Calculated properties

[DFT (PBEsol)] ordered AlAs0.5Sb0.5 in P-4m2, No. 115, pressurized to 4 GPa (remark: without LO-TO splitting): highest phonon wavenumber at q = 0 (without LO–TO splitting) = 375 cm^-1
[DFT (PBEsol)] AgCuAl2 intermetallic in P-6m2, No. 187 (remark: without LO-TO splitting): highest phonon wavenumber at q = 0 (without LO–TO splitting) = 290 cm^-1
[DFT (PBEsol)] Si (remark: without LO-TO splitting): highest phonon wavenumber at q = 0 (without LO–TO splitting) = 509 cm^-1 [experimental value: highest zone-centre phonon = 520 cm⁻¹ (Raman scattering)]
[PET-OMAD-S (machine-learned potential)] hcp Mg (remark: without LO-TO splitting): highest phonon wavenumber at q = 0 (without LO–TO splitting) = 251 cm^-1 [experimental value: highest zone-centre phonon = 7.23 THz (hcp, 290 K, Γ3+ mode, from force-constant fit to measured phonon data)]
[DFT (r2SCAN)] RuPtAgTi intermetallic in F-43m, No. 216 (remark: without LO-TO splitting): highest phonon wavenumber at q = 0 (without LO–TO splitting) = 197 cm^-1
[DFT (PBEsol)] ScGaPAs in P3m1, No. 156 (remark: without LO-TO splitting): highest phonon wavenumber at q = 0 (without LO–TO splitting) = 358 cm^-1
[DFT (PBEsol)] B1 ScN, pressurized to 1.5 GPa (remark: without LO-TO splitting): highest phonon wavenumber at q = 0 (without LO–TO splitting) = 311 cm^-1 [experimental value: ScN (Fm-3m): highest zone-centre phonon = 340.7 cm⁻¹ (film, spectroscopic ellipsometry)]
[MACE-MPA-0 (machine-learned potential)] VTaNbC3 in I4mm (remark: without LO-TO splitting): highest phonon wavenumber at q = 0 (without LO–TO splitting) = 706 cm^-1
[DFT (PBEsol)] In2AlAsSb2 in I-4m2, No. 119 (remark: without LO-TO splitting): highest phonon wavenumber at q = 0 (without LO–TO splitting) = 316 cm^-1
[PET-OMAD-S (machine-learned potential)] niobium arsenide NbAs2 in C2/m, No. 12 (remark: without LO-TO splitting): highest phonon wavenumber at q = 0 (without LO–TO splitting) = 276 cm^-1 [experimental value: highest zone-centre phonon = 300 cm⁻¹ (monoclinic, single crystal, 10 K, polarized Raman scattering)]
[DFT (PBEsol)] K2SrC2O6 in R-3m, No. 166 (remark: without LO-TO splitting): highest phonon wavenumber at q = 0 (without LO–TO splitting) = 1415 cm^-1
[DFT (PBEsol)] GeSi3 in P-4m2, +3% shear strain between [110] and [001] (remark: without LO-TO splitting): highest phonon wavenumber at q = 0 (without LO–TO splitting) = 486 cm^-1 [experimental value: Si0.75Ge0.25 (diamond-type random alloy, Fd-3m): highest zone-centre phonon = 502 cm⁻¹ (film, 300 K, Raman scattering)]
[DFT (r2SCAN)] TiNbMo2 intermetallic in P2/m, No. 10 (remark: without LO-TO splitting): highest phonon wavenumber at q = 0 (without LO–TO splitting) = 274 cm^-1
[PET-OMAD-S (machine-learned potential)] half-Heusler LuPtSb in F-43m, No. 216 (remark: without LO-TO splitting): highest phonon wavenumber at q = 0 (without LO–TO splitting) = 147 cm^-1
[DFT (PBEsol)] Heusler TiNi2Ga in Fm-3m, No. 225 (remark: without LO-TO splitting): highest phonon wavenumber at q = 0 (without LO–TO splitting) = 256 cm^-1
[PET-OMAD-S+D3(BJ) (machine-learned potential)] yttrium scandium gallium nitride YSc2GaN4 in Cmmm, No. 65 (remark: without LO-TO splitting): highest phonon wavenumber at q = 0 (without LO–TO splitting) = 645 cm^-1
[DFT (PBEsol)] chalcopyrite AgGaTe2 (remark: without LO-TO splitting): highest phonon wavenumber at q = 0 (without LO–TO splitting) = 200 cm^-1
[DFT-LDA] 2H-SnS2 in P-3m1, +0.5% biaxial strain in the (0001) plane (remark: without LO-TO splitting): highest phonon wavenumber at q = 0 (without LO–TO splitting) = 333 cm^-1 [experimental value: unstrained SnS2 (P-3m1): highest zone-centre phonon = 339 cm⁻¹ (single crystal, room-temperature far-infrared reflectivity)]
[DFT (PBEsol)] L11 PtCu in R-3m, +3% biaxial strain in the (0001) plane (remark: without LO-TO splitting): highest phonon wavenumber at q = 0 (without LO–TO splitting) = 248 cm^-1
[DFT (PBEsol)] rock-salt CsF in Fm-3m, at 3 GPa (remark: without LO-TO splitting): highest phonon wavenumber at q = 0 (without LO–TO splitting) = 153 cm^-1 [experimental value: CsF (Fm-3m): highest zone-centre phonon = 127 cm⁻¹ (film, far-infrared transmission)]
[PET-OMAD-S (machine-learned potential)] wurtzite BeTe in P63mc, No. 186 (remark: without LO-TO splitting): highest phonon wavenumber at q = 0 (without LO–TO splitting) = 512 cm^-1 [experimental value: BeTe (F-43m): highest zone-centre phonon = 461 cm⁻¹ (film, Raman scattering)]
[PET-OMAD-S (machine-learned potential)] MoGeSi in I4mm (remark: without LO-TO splitting): highest phonon wavenumber at q = 0 (without LO–TO splitting) = 346 cm^-1
[MACE-MPA-0 (machine-learned potential)] zirconium niobium carbide ZrNbC2 in P-3m1, No. 164 (remark: without LO-TO splitting): highest phonon wavenumber at q = 0 (without LO–TO splitting) = 536 cm^-1
[optB86b-vdW] LuIn3 intermetallic in Pm-3m, No. 221 (remark: without LO-TO splitting): highest phonon wavenumber at q = 0 (without LO–TO splitting) = 140 cm^-1
[PET-OMat-S+D3(BJ) (machine-learned potential)] half-Heusler LiCdP in F-43m, No. 216 (remark: without LO-TO splitting): highest phonon wavenumber at q = 0 (without LO–TO splitting) = 303 cm^-1
[PET-OMAD-S (machine-learned potential)] palladium zirconium silicide Pd2ZrSi2 in I4/mmm, No. 139 (remark: without LO-TO splitting): highest phonon wavenumber at q = 0 (without LO–TO splitting) = 548 cm^-1
[DFT (PBEsol)] tetragonal PdO in P42/mmc (remark: without LO-TO splitting): highest phonon wavenumber at q = 0 (without LO–TO splitting) = 607 cm^-1 [experimental value: highest zone-centre phonon = 651 cm⁻¹ (single crystal, polarized Raman scattering)]
[DFT (PBEsol)] indium zinc antimonide InZnSb in P4/nmm, No. 129 (remark: without LO-TO splitting): highest phonon wavenumber at q = 0 (without LO–TO splitting) = 170 cm^-1
[DFT (PBEsol)] rosiaite-type PbSb2O6, +2% (0001) biaxial strain (remark: without LO-TO splitting): highest phonon wavenumber at q = 0 (without LO–TO splitting) = 621 cm^-1
[PET-OMAD-S (machine-learned potential)] wurtzite MgTe (remark: without LO-TO splitting): highest phonon wavenumber at q = 0 (without LO–TO splitting) = 259 cm^-1
[DFT (PBEsol)] TiNbCu2 intermetallic in P-6m2, No. 187 (remark: without LO-TO splitting): highest phonon wavenumber at q = 0 (without LO–TO splitting) = 248 cm^-1
[DFT (PBEsol)] Cd2ZnS2Se in I-4m2 (remark: without LO-TO splitting): highest phonon wavenumber at q = 0 (without LO–TO splitting) = 294 cm^-1